{"formula": "trigonal CdHgZnSe₃", "sg": "P3m1", "xc": "PBEsol", "ρ [g/cm³]": 6.429, "average nearest-neighbor distance [angstrom]": 2.546, "lattice parameter a [angstrom]": 4.202, "length of lattice vector c [angstrom]": 10.39, "average distance from the Se site to its 4 nearest neighbors [angstrom]": 2.585}
{"formula": "Mn2ZrCSi", "sg": "Cmcm", "case": "spins alternating (100) planes", "xc": "PBEsol", "average volume per atom [Å3/atom]": 12.1}
{"formula": "hexagonal Cr₄NiGaC₂", "sg": "P6̄m2", "case": "uniaxial [112̄0] strain of +0.75%", "xc": "r2SCAN", "average transverse strain [%]": -0.190}
{"formula": "trigonal In₅AlAs₆", "sg": "P3m1", "xc": "HSE06", "theoretical Eg [eV]": 0.67}
{"formula": "rhombohedral Pt", "sg": "R3̄m", "case": "(0001)-plane biaxial strain: -2%", "expt.": "unstrained Pt (Fm-3m): volume = 15.08 Å³/atom (diffraction)", "xc": "PET-MAD-S 1.6 (machine-learned potential)", "average volume per atom [Å3/atom]": 15.3}
{"formula": "CO₂-III", "sg": "Cmce", "case": "at 1 GPa", "xc": "HISS", "theoretical lowest direct bandgap [eV]": 10.02, "hole effective mass (harmonic mean over directions) [m₀]": 2.503}
{"formula": "monoclinic C₁₈H₈N₄O₂", "sg": "C2/m", "xc": "DSH", "theoretical lowest direct bandgap [eV]": 3.697}
{"formula": "tetragonal MgLaIrGe₂", "sg": "I4̄m2", "case": "uniaxial [001] strain of +2.4%", "xc": "TPSS", "DOS within ~0.2 eV of EF [states/eV per atom]": 0.467, "strain energy [meV atom⁻¹]": 4.571, "applied uniaxial stress (σ > 0 for tension) [GPa]": 3.098}